First-principles data

- GeC3 (space group P-6m2): GFN1-xTB (tight binding) volume 14.0 Å3/atom
- hafnium oxide (HfO2) (space group P4_2/nmc), +3% uniaxial strain along [100]: optB88-vdW volume 11.2 Å3/atom [lab value: unstrained HfO2 (P21/c): volume 11.53 Å³/atom (diffraction)]
- gallium phosphide (GaP) (space group I4mm), at 1.5 GPa: rVV10 volume 18.6 Å3/atom [lab value: GaP (F-43m) at ambient pressure: volume 20.24 Å³/atom (diffraction)]
- In2SbAs (space group P-4m2): PET-MAD-S 1.6 (machine-learned potential) volume 31.6 Å3/atom